RuO<sub>2</sub> (ruthenium oxide) [P4<sub>2</sub>/mnm, No. 136] was studied in DFT (PBEsol), where its net spin moment equals 0.00 μ_B/atom.

Ti3CrFe4 [Im-3m] was studied in DFT (PBEsol), where its volume equals 12.0 Å³ per atom.

Within DFT (PBE), Mg<sub>2</sub>TeS [Pna2<sub>1</sub>, No. 33] is found to have a heat of formation of -1.14 eV per atom.

ScCo<sub>2</sub> [P6<sub>3</sub>/mmc, No. 194] was studied in r2SCAN with spin-orbit coupling in second variation, where its orbital moment m<sub>L</sub> of the most magnetic atom calculated with r²SCAN equals 0.085 μB.

Rh<sub>5</sub>Ga<sub>3</sub> [Pbam, No. 55] was studied in DFT (PBE), where its crystal density equals 10.64 g/cm³, its E<sub>hull</sub> (compound itself excluded from the hull) equals -8 meV atom⁻¹, its cohesive energy equals 5.07 eV per atom and its total density of states (TDOS) at E<sub>F</sub> equals 0.68 per eV per atom.

Within DFT (PBE), Li<sub>2</sub>VCl<sub>4</sub> [Imma, No. 74] is found to have a heat of formation of -1.58 eV per atom.

Within DFT (PBE), TmCoNi3B4 [Pmm2] (no spin) is found to have a volume of 9.8 Å³ per atom.

CoS<sub>2</sub> (cobalt disulfide) [Pnnm, No. 58] was studied in DFT (r2SCAN), where its transport spin polarization for the optimal current direction equals 0.0 %, its maximal altermagnetic spin-splitting energy equals 0.00 eV, its average altermagnetic (AM) splitting of opposite-spin bands equals 0.000 eV and its E(lowest non-altermagnetic order) − E(lowest altermagnetic order) equals -63.3 meV per magnetic atom.

Within DFT (r2SCAN), WCrSi [Cmcm, No. 63] (spin-restricted) is found to have a heat of formation of -0.16 eV per atom.

Within r2SCAN+U+rVV10, PbCrO<sub>3</sub> [R3c, No. 161] is found to have a largest site-resolved magnetic moment of 2.17 μB, a magnetization of 0.43 T, a magnitude of the spin polarisation of the Fermi-level density of states of 45 % and an energetic preference for ferromagnetism over the lowest-lying alternative ordering of 59 meV per magnetic atom. When PbCrO3 (Pm-3m) is measured, the ordered moment is 1.9 μB (for Cr, 4.2 K).

Na<sub>4</sub>LiAu<sub>3</sub>O<sub>4</sub> [Cm, No. 8] was studied in DFT (r2SCAN), where its clamped-ion permittivity ε<sub>∞</sub> computed with the r2SCAN functional equals 4.00.

Ba2H3Cl [P-3m1] was studied in hybrid DFT (HSE06), where its calculated minimum vertical gap between the valence and conduction bands equals 3.53 eV.

Within GW (G0W0@r2SCAN), CsAgC2 [P42/mmc] is found to have a calculated energy gap of 4.46 eV.

UPtAs [C2/m, No. 12] was studied in DFT (r2SCAN), where its heat of formation equals -1.01 eV per atom.

Within DFT (PBE), TbTe (terbium monotelluride) [Pm-3m, No. 221] is found to have a heat of formation of -1.20 eV per atom. As measured, TbTe (Fm-3m) has a formation enthalpy of -340 kJ/mol, or -1.762 eV/atom (powder, 298 K, EMF of concentration cells).

Within r2SCAN+rVV10, Eu<sub>2</sub>CuGaSn<sub>2</sub> [P3m1, No. 156] is found to have a bulk modulus of 46 GPa.

Tl<sub>3</sub>TaS<sub>4</sub> [Pmn2<sub>1</sub>, No. 31] was studied in DFT (PBE), where its heat of formation equals -0.68 eV per atom.

211 MAX phase Nb<sub>2</sub>AlC (compare: mixture) was studied in RPBE against the same mixture, where its ΔE<sub>RPBE</sub> vs. competing-phase mixture equals -21 meV atom⁻¹.

Within DFT (r2SCAN), InNbTe<sub>2</sub> [P-6m2, No. 187] is found to have a net spin moment of 0.00 μ_B/atom.

LiIrS<sub>2</sub> [P-3m1, No. 164] was studied in DFT (r2SCAN), where its heat of formation equals -0.89 eV per atom.

KGeCl3 [P212121] was studied in hybrid DFT (HSE06), where its calculated energy gap equals 4.79 eV.

NiHfN2 [P4/mmm] was studied in DFT (r2SCAN), where its volume equals 10.5 Å³ per atom.

Within DFT (r2SCAN), LuHfPt4Sn2 [P63/mmc] is found to have a volume of 18.9 Å³ per atom.

Ba<sub>2</sub>SiOS<sub>3</sub> [P2<sub>1</sub>/m, No. 11] was studied in DFT (PBE), where its net spin moment equals 0.00 μ_B/atom.

Cs<sub>2</sub>CaScBr<sub>6</sub> [R3m, No. 160] was studied in r2SCAN+rVV10, where its net spin moment equals 0.00 μ_B/atom.

CrHfF<sub>6</sub> [I4/mmm, No. 139] was studied in r2SCAN+rVV10, where its volume equals 17.1 Å³ per atom.

NaVMoO<sub>6</sub> [Cm, No. 8] was studied in G0W0@r2SCAN, before the exciton, where its one-shot GW bandgap before subtracting the exciton binding energy equals 4.78 eV.

Within r2SCAN+rVV10, Rb2MgCrCl6 [Cmmm] (remark: the magnetic order is undecided) is found to have a net spin moment of 0.40 μ_B/atom.

Within r2SCAN+U, FeMoBr<sub>6</sub> [P-31m, No. 162] is found to have a net spin moment of 0.00 μ_B/atom.

NiTa<sub>2</sub>N<sub>2</sub> [I4/mmm, No. 139] was studied in DFT (r2SCAN), where its net spin moment equals 0.00 μ_B/atom.

KTl2MoF6 [Fm-3m] was studied in DFT (PBE), where its net spin moment equals 0.00 μ_B/atom.

Within HSEsol, NaAgGeS<sub>3</sub> [Cc, No. 9] is found to have a net spin moment of 0.00 μ_B/atom.